Calculated properties

rhombohedral ZnMgO2 (R-3m); DFT-LDA; calculated min. direct gap: 3.280 eV; vs measured: ZnMgO2 (alloy, P63mc): band gap = 4.5 eV (film)